Simulation summary

r2SCAN meta-GGA run on TiMo2TaSi4 (space group Pmm2), ε_biax = -2.4% in the (100) plane finished: longest Si–neighbour distance in the first coordination sphere = 3.208 Å, strain perpendicular to the (100) plane = 2.732 %
MACE-MPA-0 (machine-learned potential) run on MgCdZn2O4 (space group R3m) finished: mean atomic volume = 13.4 A^3/atom
r2SCAN meta-GGA run on La2NiGa10 (space group I4/mmm) finished: mean atomic volume = 18.9 A^3/atom
HSE06 hybrid DFT run on NpCuSbO (space group P4/nmm), applied [110]–[001] shear of +5.4% finished: calculated E_gap = 0.00 eV
DFT (PBEsol) run on LaRu2GeSi (space group I4mm) finished: a-axis lattice constant = 4.231 Å, unit-cell parameter c = 9.956 Å, theoretical density = 8.233 g cm⁻³, mean NN distance = 2.553 Å
HSE06+D3(BJ) run on 1T-tantalum(IV) telluride (space group P-3m1) finished: formation enthalpy = -0.41 eV atom⁻¹
r2SCAN meta-GGA run on HgTe (space group P63/mmc), at 4 GPa finished: calculated E_gap = 0.00 eV [experimental value: HgTe (phase not stated) at ambient pressure: band gap = 0.0 eV (zero-gap material)]
WC run on In2TiF6 (space group P-3m1), uniaxial strain ε = +0.8% along [1-100] finished: mean atomic volume = 15.6 A^3/atom
PET-MAD-S 1.6+D3(BJ) (machine-learned potential) run on Cs2PbHgCl6 (space group Fm-3m) finished: Hill-averaged shear modulus GH = 10.16 GPa, Young's modulus E in the Hill approximation = 27.33 GPa, elastic stiffness c11 = 47.18 GPa, elastic stiffness c12 = 20.44 GPa, elastic stiffness c44 = 8.45 GPa, ν (Hill average) = 0.345
PBEsol+D3(BJ) run on Ga3B2As5 (space group Imm2) finished: calculated E_gap = 0.54 eV
rVV10 run on C6H8N2 (space group P21/c), pressure: 6 GPa finished: calculated minimum direct energy gap = 2.272 eV
rVV10 run on CmPd3 (space group Pm-3m) finished: calculated E_gap = 0.00 eV
DFT (PBEsol) run on Y4Si3 (space group I-43d), pressure: 1.5 GPa finished: mean atomic volume = 22.9 A^3/atom
r2SCAN meta-GGA run on Pb2BiSbTe5 (space group P1) finished: electron effective mass = 0.24 m_0
DFT (PBEsol) run on Au3VS3Te (space group R3m) (remark: doubtful) finished: total (electronic + ionic) dielectric constant = 11.1
rSCAN run on ScFeO3 (space group R-3c) finished: largest atomic spin magnetic moment = 4.158 Bohr magnetons [experimental value: ScFeO3 (R3c): ordered moment = 3.71 μB (for Fe, 5 K, neutron powder diffraction)]
r2SCAN meta-GGA run on Zr5Au4Co (space group P4/mmm) (remark: doubtful) finished: DOS within ~0.2 eV of EF = 0.822 states/eV per atom
DFT-LDA run on PuGa (space group I4/mmm) (remark: doubtful: it relaxed to a cell whose proportions differ from the given one's by over 8%) finished: DOS within ~0.2 eV of EF = 1.902 states/eV per atom, degree of spin polarisation around EF = 57.85 %, largest atomic spin magnetic moment = 4.575 Bohr magnetons
r2SCAN meta-GGA run on Tl2TiFCl4 (space group P4/mmm) finished: total magnetic moment per atom = 0.12 μB/atom
PET-OMat-S (machine-learned potential) run on LaScPtCoZn4 (space group Amm2) finished: formation enthalpy = -0.43 eV atom⁻¹
DFT (PBEsol) run on CdInAlSe4 (space group I-4) finished: mean atomic volume = 27.0 A^3/atom
HSE12s run on C7H6N4S3 (space group P-1) finished: electron effective mass = 2.33 m_0
PBEsol+DMFT run on FePd4Ni4 (space group C2/m), ε_biax = -1% in the (100) plane finished: largest long-lived d-shell local moment in the paramagnetic state = 2.870 Bohr magnetons, largest unscreened (instantaneous) d-shell local moment = 3.002 Bohr magnetons
HSE06+D3(BJ) run on AsSb (space group Fm-3m) (remark: doubtful: it includes the strain energy of another functional's geometry) finished: formation enthalpy = 0.06 eV atom⁻¹